First-principles data

PBEsol predicts that Mn3Se4 [P63/m] has an energy of formation of -0.38 eV per atom.
GW (G0W0@PBE) predicts that RbTe [Pbam] has a calculated band gap of 2.15 eV.
PBEsol predicts that InB2P2Sb [P3m1] has a lowest optical phonon at the zone centre (negative if imaginary) of 58.72 cm⁻¹.
PBEsol gives Fe₄Pt₃Pd [Pmmm] an energy of formation of -0.16 eV per atom.
r2SCAN predicts that TeSe₂ [P4₁2₁2] has a calculated smallest direct gap of 1.100 eV.
LDA predicts that LiHfRhGe [F4̄3m] (remark: doubtful) has a hole mass (harmonic mean over directions) of 0.869 m_e.
r2SCAN predicts that MgZrPd2 [Cmmm] has a volume of 17.4 Å³ per atom.
HSE06 predicts that Ca₆Ga₂O [Fm3̄m] has a calculated band gap of 0.00 eV.
Experiment gives Ca2Pb (Pnma) a = 8.072, b = 5.1, c = 9.647 Å (cell quoted from ICSD entry 58920, on the paper's own axes). r2SCAN predicts that dicalcium plumbide [Pnma] (remark: doubtful: two programs disagree under PBEsol) has a lattice constant a of 7.994 Å.
HSE06 gives Mg₄MnCd₃S₄Te₄ [Cm] (uniaxial [010] strain of +3%) a largest spin moment on one atom of 4.507 μB.
r2SCAN predicts that Mn2FeAl3 [P4/mmm] has a net moment of 0.01 μB per atom.
DSH gives Rb₂CaSe₂O₈ [R3̄m] a calculated band gap of 8.57 eV.
PET-OMat-S (machine-learned potential) predicts that LaSc₃As₄ [Cmmm] has a shear modulus (Hill average) of 43.11 GPa, a Young's modulus (Hill average) of 108.7 GPa, a Poisson's ratio (Hill average) of 0.261, a longitudinal speed of sound in a polycrystal of 5.069 km/s, a transverse speed of sound in a polycrystal of 2.884 km/s and an elastic Debye temperature of 335.8 K.
LAK predicts that PdPt2Si4 [R-3m] has a calculated band gap of 0.00 eV.
HSE06+D3(BJ) predicts that Ag₂Te₃ [R3̄m] (remark: without LO-TO splitting) has a top optical phonon of 142 cm⁻¹.
PBE0@PBE predicts that RbKBrI [P4/mmm] has a calculated smallest direct gap of 5.885 eV.
GAM gives Ta₅WCo₄ [P4/mmm] (at the lattice parameters of Ta₅WMo₄) a net moment of 0.71 μB per atom.
GFN1-xTB (tight binding) predicts that ordered W₀.₇₅Mo₀.₂₅S₂ [Imm2] (biaxially strained by -1% in the (010) plane) (remark: doubtful: it relaxed to a cell whose proportions differ from the given one's by over 8%) has a mean electron mass of 1.40 electron masses.
MACE-MPA-0 (machine-learned potential) predicts that gold(II) sulfate [I4̄] (remark: without LO-TO splitting) has a top optical phonon of 914 cm⁻¹.
DD-RSH-CAM gives CaAt2 [P-3m1] a calculated band gap of 4.72 eV.
HSE06 predicts that Li3MgPt4Zn4 [Cm] has a volume of 14.1 Å³ per atom.
HSE06+D3(BJ) gives C₅H₃Cl₂N [Fmm2] a calculated smallest direct gap of 5.087 eV.
MACE-MPA-0 (machine-learned potential) predicts that Y₂Zr₂S₇ [C2/m] (remark: without LO-TO splitting) has a top optical phonon of 398 cm⁻¹.
rev-vdW-DF2 predicts that CsLuCl2Br2 [R3m] (at 2 GPa) (remark: doubtful) has a mean electron mass of 1.67 electron masses.